Within DFT (PBE), CuTlO2 [P4/mmm, #123] (at 12 GPa, starting from the P4/mmm structure) is found to have a lattice parameter along the a axis of 3.906 Å, a cell length c of 3.193 Å, a D_calc of 10.22 g/cm³, an average distance from each atom to its closest neighbor of 2.096 Å and a shortest Cu nearest-neighbor distance of 1.953 Å.
Within DFT-LDA, ScGa2AlO6 [Cm, #8] ((001) biaxial strain, ε = +1.5%) is found to have a lattice parameter along the a axis of 12.39 Å, a unit-cell parameter b of 3.080 Å, a cell length c of 5.750 Å, a D_calc of 4.787 g/cm³, an average distance from each atom to its closest neighbor of 1.858 Å and a smallest first-neighbour distance of aluminum of 1.892 Å.
Within DFT (PBEsol), 6H-carborundum [P6_3mc, #186] ((11-20) biaxial strain, ε = -1.2%) is found to have a lattice parameter along the a axis of 3.056 Å, a cell length c of 14.93 Å, a D_calc of 3.280 g/cm³, an average distance from each atom to its closest neighbor of 1.870 Å, a smallest first-neighbour distance of silicon of 1.869 Å and a largest Si–ligand distance in the first coordination shell of 1.880 Å. As measured, unstrained SiC (moissanite, P63mc) has a = 3.08, c = 15.07 Å (6 formula units per cell). As measured, unstrained SiC (α (6H), P63mc) has a density of 3.2 g/cm³.
ZrMoSi4 [P2, #3] (-1.6% [001] uniaxial strain) was studied in DFT (PBE), where its lattice parameter along the a axis equals 4.831 Å, its unit-cell parameter b equals 6.668 Å, its cell length c equals 8.318 Å, its D_calc equals 5.569 g/cm³, its average distance from each atom to its closest neighbor equals 2.578 Å and its smallest first-neighbour distance of zirconium equals 2.643 Å.
WTiNb2O8 [Pm, #6] (+1% [001] uniaxial strain) was studied in DFT (PBEsol), where its lattice parameter along the a axis equals 4.803 Å, its unit-cell parameter b equals 2.862 Å, its cell length c equals 9.787 Å, its D_calc equals 6.734 g/cm³, its average distance from each atom to its closest neighbor equals 1.982 Å and its smallest first-neighbour distance of tungsten equals 1.953 Å.
WReSSe3 [P3m1, #156] (under 4 GPa) was studied in PBE+D3(BJ), where its lattice parameter along the a axis equals 3.193 Å, its cell length c equals 12.15 Å, its D_calc equals 9.896 g/cm³, its average distance from each atom to its closest neighbor equals 2.471 Å, its smallest first-neighbour distance of selenium equals 2.516 Å and its largest Se–ligand distance in the first coordination shell equals 2.557 Å.
Within PBE+U, LiPdMnF6 [P4_2nm, #102] is found to have a lattice parameter along the a axis of 4.762 Å and a cell length c of 9.943 Å.
Fe2CoPdNi4 [Pmmm, #47] (-1.5% [010] uniaxial strain) was studied in DFT (PBEsol), where its lattice parameter along the a axis equals 3.545 Å, its unit-cell parameter b equals 3.551 Å, its cell length c equals 7.088 Å, its D_calc equals 9.525 g/cm³, its average distance from each atom to its closest neighbor equals 2.476 Å and its smallest first-neighbour distance of nickel equals 2.463 Å.
Within DFT (PBE), Sm6Hf3W4Ni [P6_3/mmc, #194] is found to have a lattice parameter along the a axis of 9.101 Å and a cell length c of 9.006 Å.
Within DFT (PBE), gamma-dinickel orthosilicate (non-spin-polarized) is found to have a lattice parameter along the a axis of 8.100 Å, a D_calc of 5.235 g/cm³ and an average distance from each atom to its closest neighbor of 1.788 Å. As measured, Ni2SiO4 (spinel, Fd-3m) has a density of 5.35 g/cm³ (298 K, X-ray). As measured, Ni2SiO4 (γ (spinel), Fd-3m) has a = 8.043 Å (296 K, X-ray diffraction).
Within DFT (PBE), CrMoN2 [P-3m1] (at 8 GPa) (remark: doubtful) is found to have a lattice parameter along the a axis of 2.771 Å, a cell length c of 5.370 Å, a D_calc of 8.182 g/cm³, an average distance from each atom to its closest neighbor of 2.058 Å, a smallest first-neighbour distance of nitrogen of 2.025 Å and a largest N–ligand distance in the first coordination shell of 2.154 Å.
InGaNAs [R3m, #160] (+2% [0001] uniaxial strain) was studied in DFT (PBE), where its lattice parameter along the a axis equals 3.796 Å, its cell length c equals 19.14 Å, its D_calc equals 5.703 g/cm³, its average distance from each atom to its closest neighbor equals 2.166 Å, its smallest first-neighbour distance of gallium equals 1.975 Å and its largest Ga–ligand distance in the first coordination shell equals 1.975 Å.
Within DFT (PBEsol), HfSn3O8 [P2/m] (+1.2% biaxial strain in the (001) plane) is found to have a lattice parameter along the a axis of 4.848 Å, a unit-cell parameter b of 3.244 Å, a cell length c of 9.429 Å, a D_calc of 7.419 g/cm³, an average distance from each atom to its closest neighbor of 2.071 Å and a smallest first-neighbour distance of hafnium of 2.080 Å.
Within DFT (PBEsol), polar orthorhombic zirconium(IV) oxide ((001) biaxial strain, ε = -0.5%) is found to have a lattice parameter along the a axis of 5.232 Å, a unit-cell parameter b of 5.029 Å, a cell length c of 5.091 Å, a D_calc of 6.111 g/cm³, an average distance from each atom to its closest neighbor of 2.064 Å and a smallest first-neighbour distance of zirconium of 2.033 Å. In the lab, ZrO2 (Pca21) shows a = 5.26, b = 5.068, c = 5.077 Å (diffraction, on the paper's own axes). In the lab, unstrained ZrO2 (α, P21/c) shows a density of 5.68 g/cm³.
Within DFT (PBE), Nb3Ni20B6 [Fm-3m, #225] is found to have a lattice parameter along the a axis of 10.59 Å.
Within DFT (PBE), YPbPS [P4/mmm, #123] is found to have a lattice parameter along the a axis of 4.109 Å, a cell length c of 5.842 Å, a D_calc of 6.045 g/cm³ and an average distance from each atom to its closest neighbor of 2.906 Å.
LaNiZn2 [Cmmm, #65] (+2.4% [010] uniaxial strain) was studied in DFT (PBEsol), where its lattice parameter along the a axis equals 4.095 Å, its unit-cell parameter b equals 18.63 Å, its cell length c equals 3.946 Å, its D_calc equals 7.246 g/cm³, its average distance from each atom to its closest neighbor equals 2.616 Å and its smallest first-neighbour distance of lanthanum equals 3.068 Å.
Bi2AlRuO6 [R3, #146] was studied in DFT (PBE), where its lattice parameter along the a axis equals 5.605 Å, its cell length c equals 13.25 Å, its D_calc equals 8.870 g/cm³ and its average distance from each atom to its closest neighbor equals 2.041 Å.
Within DFT (PBEsol), ordered Hf0.5Zr0.5 [P-6m2, #187] (under 4.5 GPa) is found to have a lattice parameter along the a axis of 3.126 Å, a cell length c of 5.014 Å, a D_calc of 10.56 g/cm³, an average distance from each atom to its closest neighbor of 3.089 Å, a smallest first-neighbour distance of hafnium of 3.089 Å and a largest Hf–ligand distance in the first coordination shell of 3.126 Å.
Pb2ZnF6 [I4/mmm, #139] was studied in rVV10, where its lattice parameter along the a axis equals 4.022 Å, its cell length c equals 15.81 Å, its D_calc equals 7.709 g/cm³, its average distance from each atom to its closest neighbor equals 2.239 Å, its smallest first-neighbour distance of zinc equals 2.011 Å and its largest Zn–ligand distance in the first coordination shell equals 2.029 Å.
Within DFT (PBE), orthorhombic tungsten hemicarbide ((001) biaxial strain, ε = -2.4%) is found to have a lattice parameter along the a axis of 4.636 Å, a unit-cell parameter b of 5.956 Å, a cell length c of 5.342 Å, a D_calc of 17.10 g/cm³, an average distance from each atom to its closest neighbor of 2.089 Å and a smallest first-neighbour distance of carbon of 2.089 Å. When W2C (Pbcn) is measured, a = 4.719, b = 6.017, c = 5.181 Å (single crystal, single-crystal X-ray diffraction, on the paper's own axes). When unstrained W2C (hexagonal) is measured, the density is 17.27 g/cm³.
NaLiFe2F6 [Amm2] (-1% uniaxial strain along [001]) was studied in DFT (PBEsol), where its lattice parameter along the a axis equals 7.456 Å, its unit-cell parameter b equals 2.832 Å, its cell length c equals 10.08 Å, its D_calc equals 3.991 g/cm³, its average distance from each atom to its closest neighbor equals 2.068 Å and its smallest first-neighbour distance of iron equals 2.047 Å.
ordered InSe0.75S0.25 [P3m1, #156] ((0001) biaxial strain, ε = -1.5%) was studied in PBE+D3(BJ), where its lattice parameter along the a axis equals 3.923 Å, its cell length c equals 16.72 Å, its D_calc equals 5.427 g/cm³, its average distance from each atom to its closest neighbor equals 2.610 Å, its smallest first-neighbour distance of selenium equals 2.631 Å and its largest Se–ligand distance in the first coordination shell equals 2.634 Å.
beta-Fe2PO5 (under 2.5 GPa) was studied in DFT (r2SCAN), where its lattice parameter along the a axis equals 5.322 Å, its cell length c equals 12.40 Å, its D_calc equals 4.209 g/cm³, its average distance from each atom to its closest neighbor equals 1.719 Å, its smallest first-neighbour distance of oxygen equals 1.525 Å and its largest O–ligand distance in the first coordination shell equals 2.043 Å. Measurements on Fe2PO5 (I41/amd) at ambient pressure find a = 5.336, c = 12.457 Å (293 K, diffraction). Measurements on Fe2PO5 (Pnma) at ambient pressure find a density of 4.18 g/cm³ (single crystal, direct density measurement).